Computed values

TiRu2Ni (#123) / DFT (PBEsol) / mean atomic volume 12.9 Å³/atom
C8H6O4S2W (#2), under 2 GPa / HSE06+D3 / calculated VBM–CBM gap 2.39 eV
ordered GaTe0.5Se0.5 (#186), biaxially strained by -1.6% in the (0001) plane / r²SCAN+D3(BJ) / mean atomic volume 26.8 Å³/atom
In2AlTeSe2 (#8), biaxially strained by -1% in the (001) plane / PET-OMAD-S+D3(BJ) (machine-learned potential) / strain energy 1.557 meV per atom / average in-plane normal stress (+ tensile, − compressive) -0.891 GPa
TiAl3-type Pd3In, +3% axial strain in the [100] direction / WC / calculated VBM–CBM gap 0.00 eV
Sn8GeC7 (#81) / PET-OMat-S (machine-learned potential) / mean atomic volume 21.2 Å³/atom
LiO (#194), starting prototype: wurtzite / SevenNet-l3i5 (machine-learned potential) / energy relative to the P63/mmc phase 381.6 meV per atom
RuSn2 (I4/mcm) / r2SCAN meta-GGA / mean atomic volume 19.6 Å³/atom [experiment: volume 19.37 Å³/atom (diffraction)]
Sc4AsSe4 (#12), constrained to the Sc4AsTe4 lattice / HSEsol / calculated VBM–CBM gap 0.00 eV
Ag8Ga (#139) / r2SCAN meta-GGA / crystallographic density Dx 10.05 g/cm³ / average nearest-neighbor distance 2.851 angstrom / a-axis lattice constant 8.613 angstrom / unit cell dimension c 4.156 angstrom / mean distance d_avg of the 12 nearest atoms from the Ag site 2.896 angstrom
KHgPS4 (#82) / r²SCANh / calculated VBM–CBM gap 3.12 eV
TiFeCoGe (#216) / r2SCAN meta-GGA / average DOS within approximately ±0.2 eV of the Fermi level 0.461 states/eV per atom / mean Fermi velocity ⟨vF⟩ 2.708 10⁵ m/s / near-EF spin polarization 82.57 % / G_Hill 84.79 GPa / Hill-averaged Young's modulus 223.8 GPa / C11 272.2 GPa
Fe4Rh5Zn (#123) / TASK / average DOS within approximately ±0.2 eV of the Fermi level 0.419 states/eV per atom / near-EF spin polarization -66.93 % / highest spin moment of any atom 3.554 μ_B
Cu2Ag (#12) / PET-OMat-S (machine-learned potential) / G_Hill 34.26 GPa / Hill-averaged Young's modulus 93.77 GPa / energy relative to the P63/mmc phase -106.9 meV per atom / Voigt-Reuss-Hill Poisson ratio ν_VRH 0.368 / longitudinal wave velocity of the polycrystalline aggregate 4.179 km/s / transverse sound velocity vt of the polycrystalline aggregate 1.908 km/s
Fe4Ga3Si (Im-3m) / MACE-MPA-0 (machine-learned potential) / G_Hill 75.41 GPa / Hill-averaged Young's modulus 195.8 GPa / C11 221.3 GPa / C12 132.2 GPa / C44 107.3 GPa / Voigt-Reuss-Hill Poisson ratio ν_VRH 0.298
Nb2WIrO8 (#44) / r2SCAN meta-GGA / calculated VBM–CBM gap 0.00 eV